Simulation summary

Within revTPSS, Nb substituting for Sn in BaB2SnO6 [R-3] (1 in 4) is found to have a computed widest gap near the Fermi level of 3.431 eV and a computed gap between filled and empty levels of 0.509 eV.

Au substituting for Co in Heusler GaCo2Fe (site fraction 1/16) was studied in r2SCAN meta-GGA, where its substitution energy equals 0.72 eV.

The (100) surface of NaLiZnO2 [C2/m] (10.5 Å film) was studied in HSE06 hybrid DFT, where its ionization potential equals 4.99 eV.

Within SCAN+rVV10, TaB2 [P-3m1] is found to have a density of states within about 0.4 eV of the Fermi level of 0.323 states/eV per atom.

Within r2SCAN meta-GGA, a neutral vacancy on the Te sublattice in Pt2Se3Te [P2/m] (cell size N_atoms = 24) is found to have a density of states within about 0.4 eV of the Fermi level of 0.302 states/eV per atom.

a (010)-oriented Al2Ag3Au8 surface [Cmmm] (14.9 Å thin film) was studied in DFT (PBEsol), where its computed band gap equals 0.00 eV.

Within r2SCAN meta-GGA, Co substituting for Ni in Au6NiMg [P4/mmm] (site fraction 1/4) (remark: doubtful) is found to have a substitution energy of 0.04 eV.

Within r2SCAN meta-GGA, Ga substituting for In in AuCu3-type In3U (site fraction 1/24) (remark: doubtful: it includes the strain energy of another functional's geometry) is found to have a substitution energy of 0.07 eV.

Within HSE06 hybrid DFT, Mg substituting for Zn in pyrite-type zinc dioxide (25% Mg doping) is found to have a computed widest gap near the Fermi level of 4.802 eV and a computed gap between filled and empty levels of 4.802 eV. As measured, ZnO2 (Pa-3) has a band gap of 4.6 eV (nanostructure, optical absorption).

Ir3MoTi4 [I4/mmm] was studied in PET-OMAD-S (machine-learned potential), where its volume equals 14.6 Å³/atom.

Within HSE06 hybrid DFT, Ba substituting for La in orthorhombic lanthanum orthotantalate (site fraction 1/4) (remark: doubtful: it includes the strain energy of another functional's geometry) is found to have a substitution energy of 4.46 eV.

Within r2SCAN+D3(BJ)-ATM, a (010)-oriented Cu2ThBa2Se5 surface [C2/m] (4.2 Å thin film) is found to have an electron affinity of 2.54 eV.